DFT results

WS2 (P63/mmc), two-dimensional structure, 2-layer stack | DFT-LDA | IP 5.50 eV; vs expt.: WS2 (R3m): ionisation energy = 5.74 eV (film, 1 layer)
SnS2, sheet | GGA-PBEsol | EA 5.30 eV
WTa3N4 (P-6m2), neutral tantalum antisite on the tungsten site, 32-site supercell, all Δμ = 0 relative to the elemental phases | r²SCAN | formation energy E_f -2.84 eV
AlIn2P2As (Cm), (010) surface, film thickness 10.3 Å | SCAN | calculated energy gap 1.36 eV
PdSeS (Pca21), (010) surface, 17.6 Å film | HSE | EA 4.33 eV
AsSbSe2Te (R3m), two-dimensional structure, 1-layer-thick film | PBE+D3 | calculated E_g (direct) 0.908 eV
Mg3Li2As2S (P4/mmm), silicon-for-arsenic substitution, 1 out of 8 | SevenNet-0 (machine-learned potential) | energy of substitution 1.59 eV
AlCo (R-3m), (10-11) surface, film thickness 9.3 Å | GGA-PBE | work function φ 4.31 eV
NiPdSi2 (Pmm2), (110) surface, film thickness 4.6 Å | r²SCAN | work function φ 4.87 eV
In4GaSb5 (R3m) | GGA-PBEsol (remark: doubtful) | density of states N(E) averaged over approximately E_F ± 0.2 eV 0.027 states/eV per atom
Al3BN4 (P-42m), neutral vacant aluminum site (site 1 of 2), +2.4% biaxial (001) strain, 32-atom supercell, elemental reference states | MACE-MPA-0+D3(BJ) (machine-learned potential) | formation energy E_f 6.61 eV
CsCl-type SiRu (Pm-3m), (110) surface, film thickness 6.2 Å | r²SCAN | density of states N(E) averaged over approximately E_F ± 0.2 eV 0.447 states/eV per atom